- Ba4Cu2Si21 [Ama2]: r2SCAN volume 20.5 Å³ per atom
- Y3Cu4Ge4 [Immm], (121) surface: RPBE adsorption energy of whole CO2 in RPBE -0.90 eV
- Sc2ZnN [P63/mmc]: r2SCAN net moment 0.00 μB per atom
- tetradymite-type Bi2TeSe2: HSE06 calculated least direct gap 1.19 eV, calculated band gap with spin-orbit coupling 0.18 eV [measured: Bi2TeSe2 (alloy, R-3m): band gap 0.25 eV (ARPES at 10-80 K)]
- Mn3FeSi4 [R3], double counting: fixed, kelvin: 600: r2SCAN+DMFT at 600 K with a fixed double counting magnetic ions' share of the states at the poorer edge of the gap by DMFT, taken as 0 if there is no gap or a wide band sets it 0.00 %
- calcium pyrovanadate [C2/m]: HSE06 static permittivity 9.1
- Cu4MnTe4 [C2/m]: r2SCAN density 6.74 g/cm³, energy above competing phases 48 meV/atom, cohesive energy 3.25 eV/atom, states at Fermi level 0.43 per eV per atom
- Sr3PtSb2 [Pnma]: derived from HSE06, and from the study of doping limits (r2SCAN+rVV10, against HSE06's band edges) span between the two doping limits 1.89 eV
- Zr5Ti7O24 [Pc], point defect Nb_Ti: the study of a defect in HSE06 (with r2SCAN's lattice and size correction) defect's donor level by HSE06, below the conduction-band bottom 0.89 eV, defect's deepest level by HSE06, from the nearer band edge 0.89 eV
- Mg2HfS4 [Pnma]: r2SCAN energy of formation -1.60 eV per atom
- CsTm2Cu3Se5 [Cmcm]: the study of doping limits (r2SCAN+rVV10, against HSE06's band edges) n-type doping limit below the conduction-band bottom 1.44 eV, p-type doping limit above the valence-band top 0.00 eV, lower doping limit 0.00 eV
- RbLuO2 [R-3m]: HSE06 calculated band gap 5.02 eV